First-principles data

Task: estimate the GGA-PBEsol result for CoRu [No. 63].
Answer: elastic Debye temperature θ_D 539.0 K

Q: What does PET-MAD-S 1.6 (machine-learned potential) give for Co4Pt2TiNiAl8 [Imm2] (+3% biaxial strain in the (001) plane)?
A: The energy relative to the unstrained structure is 17.65 meV/atom and the average in-plane normal stress (+ tensile, − compressive) is 6.684 GPa.

Task: estimate the DFT-LDA result for WO2 [P42/mnm] (on the lattice of SnO2).
Answer: density of electronic states g(E) within roughly 0.2 eV on either side of the Fermi level 0.839 states/eV per atom

Q: What does PBE+D3(BJ) give for TiMoN2F4 [No. 38]?
A: The density is 3.436 g cm⁻³, the average nearest-neighbor distance is 1.789 Å, the a is 5.936 Å, the b-axis length is 8.056 Å, the lattice constant c is 5.010 Å and the Ti-site bond length averaged over the 4 nearest neighbours is 1.836 Å.

Q: What does MACE-MPA-0 (machine-learned potential) give for hafnium silicate (HfSiO4) [No. 164]?
A: The atomic volume is 22.9 Å³ per atom.
Experimentally, HfSiO4 (I41/amd) has a volume of 10.73 Å³/atom (diffraction).

Q: What does r²SCAN give for LaIr3Si2 [P6/mmm] (-3% biaxial strain in the (0001) plane, other dimensions held)?
A: The energy relative to the unstrained structure is 48.80 meV/atom and the average in-plane normal stress (+ tensile, − compressive) is -16.57 GPa.

Task: estimate the DFT-LDA result for BVO4 [No. 65].
Answer: atomic volume 7.9 Å³ per atom

Q: What does MS2 give for Ta2Ir [No. 140]?
A: The density of electronic states g(E) within roughly 0.2 eV on either side of the Fermi level is 0.863 states/eV per atom.

Q: What does MACE-MPA-0 (machine-learned potential) give for Ti2NiCu [P21/m] (+0.75% uniaxial strain along [001])?
A: The atomic volume is 14.1 Å³ per atom.

Q: What does GGA-PBEsol give for a sheet of GeSb2SeTe3 (-1% uniaxial strain along a shortest lattice vector) (remark: doubtful: the k-points may have missed a band edge, or a crossing of bands)?
A: The ionisation energy is 4.95 eV.

Q: What does r²SCAN give for K2Sn2Se5 [C2/c] (at 1.5 GPa)?
A: The atomic volume is 28.9 Å³ per atom.

Task: estimate the PBE+D3(BJ) result for Bi2Sb2S3Se3 [No. 160].
Answer: minimum optical phonon frequency ω_min at the Γ point (imaginary modes negative) 21.49 1/cm